Computed values

Q: What does vdW-DF-cx give for Ru3Ir2Co5 (P3m1)?
A: The net moment is 0.73 μB per atom.

Q: What does WC give for Sn2O (P42/mnm)?
A: The density of states within about 0.2 eV of the Fermi level is 0.427 states/eV per atom.

Task: estimate the WC result for Nb3Al2 (P4/mbm) (at 20 GPa).
Answer: density of states within about 0.2 eV of the Fermi level 0.370 states/eV per atom

Q: What does rev-vdW-DF2 give for YSe5 (Cmcm)?
A: The energy of formation is -0.68 eV per atom.

Task: estimate the SCAN+rVV10 result for RbNa2P (Pmmn).
Answer: mean electron mass 0.15 electron masses

Task: estimate the HSE06+D3(BJ) result for C4H5N3O5 (P-1) (at 3 GPa).
Answer: computed smallest direct gap 3.542 eV

Q: What does MACE-MPA-0 (machine-learned potential) give for CdO (P63mc)?
A: The volume is 17.1 Å³ per atom.
In experiments on CdO (Fm-3m), the volume is 12.94 Å³/atom (diffraction).

Q: What does PET-OMat-S (machine-learned potential) give for FeCo7 (P4/mmm)?
A: The energy relative to the Fm-3m structure is 1.56 meV/atom.

Task: estimate the HSE06 result for InGa2BSb4 (R3m).
Answer: volume 27.5 Å³ per atom

Task: estimate the LDA result for Y2TaP3O (Immm) (remark: doubtful: it includes the strain energy of another functional's geometry).
Answer: energy of formation -1.47 eV per atom

Task: estimate the PBEsol+D3(BJ) result for LaSH (P-6m2) (at 12 GPa).
Answer: hole mass (harmonic mean over directions) 0.359 m_e

Q: What does LDA give for F (Pbca)?
A: The volume is 12.0 Å³ per atom.

Task: estimate the OFR2 result for A15 Nb3Si.
Answer: density of states within about 0.2 eV of the Fermi level 1.336 states/eV per atom

Task: estimate the LDA result for L21 TiRu2Si (+1% strain along [110], no Poisson relaxation).
Answer: density of states within about 0.2 eV of the Fermi level 0.036 states/eV per atom

Q: What does PBEsol give for Bi2S2Te (I4/mmm)?
A: The energy of formation is -0.15 eV per atom.

Task: estimate the HSE06 result for Ca2SiTe4 (P21/m).
Answer: density 4.552 g/cm³, mean distance to the nearest neighbour 2.698 Å, lattice constant a 7.318 Å, lattice constant b 7.579 Å, lattice constant c 8.505 Å and β of the conventional cell 106.9 °

Q: What does r2SCAN give for WCo4Pd4 (Cm)?
A: The density of states within about 0.2 eV of the Fermi level is 0.629 states/eV per atom, the spin polarisation near the Fermi level is -56.11 % and the largest spin moment on one atom is 1.942 μB.

Q: What does WC give for Ba2CoPtN (P4/mmm) (same cell size and shape as Ca2CoPtN) (remark: doubtful)?
A: The largest spin moment on one atom is 0.000 μB.

Q: What does SevenNet-l3i5+D3(BJ) (machine-learned potential) give for HfZrPdS6 (P1) (-2% biaxial strain in the (010) plane)?
A: The volume is 20.0 Å³ per atom.

Task: estimate the r2SCAN-L result for ZrSe3 (P21/m).
Answer: median energy of the optical transitions 3.992 eV

Q: What does DD-r2SCANH give for CO2 (P42/mnm) (at 1.5 GPa)?
A: The computed smallest direct gap is 12.31 eV.

Q: What does PBEsol give for NbMo2Pt2Al6 (Cm)?
A: The density of states within about 0.4 eV of the Fermi level is 0.659 states/eV per atom.

Task: estimate the MACE-MPA-0 (machine-learned potential) result for ScLiIn2 (P4/mmm) (remark: doubtful: it relaxed to a cell whose proportions differ from the given one's by over 8%).
Answer: volume 21.7 Å³ per atom

Q: What does HSE06 give for NaHSe (P21/m) (+0.75% shear deformation between [001] and [010])?
A: The mean distance to the nearest neighbour is 1.888 Å, the shortest distance from H to its first shell of neighbours is 1.471 Å and the longest distance from H to its first shell of neighbours is 1.471 Å.

Q: What does CAM-B3LYP give for Fr2TeCl6 (Fm-3m) ((110)-plane biaxial strain: +0.8%)?
A: The computed smallest direct gap is 6.343 eV and the median energy of the optical transitions is 12.23 eV.

Q: What does r2SCAN give for Hf3NbC2Si2 (P3m1)?
A: The density of states within about 0.2 eV of the Fermi level is 0.445 states/eV per atom.

Task: estimate the PBEsol result for LiBSe2 (I-42d).
Answer: volume 17.4 Å³ per atom

Task: estimate the PET-OMat-S (machine-learned potential) result for Ni3Fe (Pmmm).
Answer: energy of formation -0.05 eV per atom

Task: estimate the r2SCAN+D3(BJ) result for MoCl6 (P-31m) (at 2 GPa) (remark: doubtful).
Answer: mean electron mass 0.84 electron masses

Task: estimate the r2SCAN result for Cs3Rb2AuSbAs (R3m).
Answer: mean electron mass 0.23 electron masses

Q: What does HISS give for C12H16Cl4N2O6Pt (P-1)?
A: The computed band gap is 3.16 eV.

Q: What does MACE-MPA-0 (machine-learned potential) give for Ba2CuFeO3S (P4/nmm) ((100)-plane biaxial strain: -2.4%)?
A: The energy relative to the unstrained cell is 8.122 meV/atom and the mean in-plane stress, positive in tension is -3.333 GPa.